Ge3Sn (No. 115) by r²SCAN => volumetric mass density 5.420 g/cm3, mean nearest-neighbour (NN) spacing 2.530 Å, cell parameter a 4.171 Å, cell parameter along the c axis 5.928 Å, average nearest-neighbor distance at the 4-coordinate Sn site 2.620 Å
Ge2PbSi (No. 115) by PBE => elastic tensor component C44 34.90 GPa, Hill-averaged Poisson ratio 0.255, aggregate compressional wave velocity V_P 3.888 km/s, polycrystalline shear wave velocity 2.229 km/s, elastic-constant Debye temperature T_D 244.8 K
HfN4Ta2Zr (No. 65), at 3 GPa by PBE => cell volume per atom 11.2 Å^3/atom
MoSe2Te2Zr, nanosheet by PBE => density of states within about 0.2 eV of the Fermi energy 0.684 states/eV per atom
beta-F2Pb, initial space group Aea2 by PBE (remark: doubtful: it includes the strain energy of another functional's geometry) => relative energy vs. the Pnma polymorph -25.80 meV per atom
As2Mg4S (No. 156) by PBEsol => cell volume per atom 26.8 Å^3/atom
cubic PbVO3 (Pm-3m), spins alternating (111) planes by PBE => cell volume per atom 11.8 Å^3/atom; vs experimental value: PbVO3 (P4mm): volume = 13.49 Å³/atom (293 K, diffraction)
Ag2CuSn (No. 187) by PET-MAD-S 1.6 (machine-learned potential) => cell volume per atom 18.2 Å^3/atom